DFT results

According to r2SCAN, the (102̄) face of monoclinic LiSiBO₄ in Pc, No. 7 has a surface energy of 1.1 J m-2.
According to r2SCAN, triclinic Ag₂Zn₂O₅ in P1, No. 1 has a ΔEf of -0.7 eV per atom.
According to r2SCAN, monoclinic Zr₂VSi in C2/m, No. 12 has a magnetic moment of 0.0 μ_B/atom.
At the r2SCAN level, monoclinic Be₂AlGe₂N₅ in P2₁, No. 4 shows a ΔEf of -0.9 eV per atom.
At the r2SCAN level, tetragonal HgMnF₄ in I4₁md, No. 109 shows a ρ of 6.26 g cm⁻³, an energy relative to competing phases of 123 meV per atom and an atomization energy per atom of 3.43 eV per atom.
At the r2SCAN+rVV10 level, Rb2PdSe2 in Immm shows a ΔEf of -1.0 eV per atom.
At the r2SCAN+U level, NiGaF5 in C2 shows a volume per atom of 11 Å³ per atom.
At the r2SCAN level, triclinic Mg₂Ta₂O₅ in P1̄, No. 2 shows a volume per atom of 11 Å³ per atom.
According to r2SCAN+rVV10, Rh2Si2Se in P-4m2 (no spin) has a volume per atom of 18 Å³ per atom.
At the r2SCAN level, 2H-BaMnO₃ in P6₃/mmc, No. 194 shows a modulus of elasticity in shear of 29 GPa and an elastic modulus (E) of 78 GPa.
At the r2SCAN level, triclinic Sc₅MgSi in P1̄, No. 2 shows a volume per atom of 23 Å³ per atom.
At the r2SCAN+DMFT at 300 K with a fixed double counting level, tetragonal Co₃PdAs₂ in P4mm, No. 99 (double counting: fixed, bands: r2scan, kelvin: 300) shows a magnetic-ion contribution to the states at the poorer edge of the DMFT gap (0 if there is no gap or a wide band sets it) of 0.00 %.
At the r2SCAN level, the (111) surface of ZrTiCr2Ge2 in Pmc21 shows a surface energy of 1.9 J m-2.
According to r2SCAN+U, rhombohedral Ba₃Mn₂IrO₉ in R3̄m, No. 166 has a ΔEf of -2.3 eV per atom.
At the r2SCAN+U+rVV10 level, tetragonal LaFeSnO₅ in P4/nmm, No. 129 shows a ΔEf of -2.3 eV per atom.
According to r2SCAN+U+rVV10, monoclinic NaNi₃O₆ in Cm, No. 8 has a volume per atom of 11 Å³ per atom.
According to G0W0@r2SCAN, before the exciton, monoclinic InGaS₃ in Cc, No. 9 has a computed G0W0 band gap without excitonic effects of 2.76 eV.
At the r2SCAN level, tetragonal LiMn₂GaGe₂ in P4mm, No. 99 shows a magnetic moment of 0.0 μ_B/atom.
According to r2SCAN+rVV10, triclinic Mn₂(NH₃)(NH₂)N in P1̄, No. 2 has a ΔEf of -0.4 eV per atom.
At the PBEsol level, tetragonal W₂B in I4/mcm, No. 140 shows a magnetic moment of 0.0 μ_B/atom.
According to r2SCAN+U, Ni2MoO5 in I41/amd has a maximum on-site magnetic moment of 1.66 Bohr magnetons, a Js of 0.00 T and a ferromagnetic stabilization energy relative to the lowest competing magnetic order of -25 meV per magnetic atom.
According to r2SCAN, orthorhombic Bi₂Fe₂O₇ in Ima2, No. 46 has a volume per atom of 12 Å³ per atom.
At the r2SCAN+U level, Ti3O5 in Cmc21 shows a magnetic moment of 0.0 μ_B/atom.
According to r2SCAN+rVV10, FeIn2Se3S in P21/m has a maximum on-site magnetic moment of 3.23 Bohr magnetons, a Js of 0.00 T and a ferromagnetic stabilization energy relative to the lowest competing magnetic order of -81.6 meV per magnetic atom.
According to r2SCAN+U, orthorhombic SrFeO(BO₃) in Pnma, No. 62 has a maximal altermagnetic spin-splitting energy of 0.15 eV, an average altermagnetic spin splitting of 0.026 eV and an energy gain of the most stable altermagnetic configuration over the lowest non-altermagnetic one of 2.9 meV per magnetic atom.
According to r2SCAN+rVV10, monoclinic GeTeS₄ in C2, No. 5 has a magnetic moment of 0.0 μ_B/atom.
At the r2SCAN+rVV10 level, rhombohedral NiSb₂S₄ in R3̄m, No. 166 shows a magnetic moment of 0.0 μ_B/atom.
According to r2SCAN, monoclinic ScInN₂ in P2/m, No. 10 has a ρ of 5.82 g cm⁻³, an energy relative to competing phases of 144 meV per atom and an atomization energy per atom of 5.00 eV per atom.
At the r2SCAN level, triclinic Sn₃Si in P1̄, No. 2 shows a volume per atom of 31 Å³ per atom.
According to r2SCAN, orthorhombic CoP₂ in Pbca, No. 61 has a ρ of 5.21 g cm⁻³, an energy relative to competing phases of 32 meV per atom and an atomization energy per atom of 4.32 eV per atom. As measured, CoP2 (monoclinic, P21/c) has a density of 5.08 g/cm³ (300 K).
According to r2SCAN, the (100) surface of CaAg2F8 in P4/mcc (remark: may be polar) has a surface energy of 0.6 J m-2.
According to r2SCAN+U+rVV10, CuO in R-3c has a volume per atom of 13 Å³ per atom. When CuO (C2/c) is measured, the volume is 10.13 Å³/atom (diffraction).